Formula; Symmetry; Case; Functional; Result; experiment
Ga2AsP (thickness 1 um, dopant conc. 1E+15 cm-3); -; -; VASP (mBJ); "reverse bias at breakdown 47.0 V; E(α_p = 10⁴ cm⁻¹) 0.468 MV/cm"; -
ThNCl; P4/nmm; -; hybrid DFT (HSE06); calculated E_gap 3.70 eV; band gap = 3.79 eV (UV-vis diffuse reflectance)
BaPtIn; P4/nmm; (001) surface; DFT (r2SCAN); surface formation energy 0.41 J/m²; -
hexagonal BaAlSi; P-6m2; -; DFT-PBE; "volumetric mass density 3.83 g cm⁻³; formation energy with respect to competing phases -29 meV/atom; E_coh 3.69 eV atom⁻¹; DOS at E_F 0.53 per eV per atom"; -